Simulation summary

Within PBEsol, Reuss's bound at 300 K, La7Sn2Sb5 [I4/mmm] is found to have a bulk modulus in the Reuss approximation at 300 K calculated with the PBEsol functional of 53.1 GPa. zircon-type LuPO4 [I41/amd] was studied in PBEsol, Reuss's bound at 300 K, where its bulk modulus in the Reuss approximation at 300 K calculated with the PBEsol functional equals 146 GPa. Experiment gives LuPO4 (I41/amd) a bulk modulus of 184 GPa (powder, high-pressure X-ray diffraction).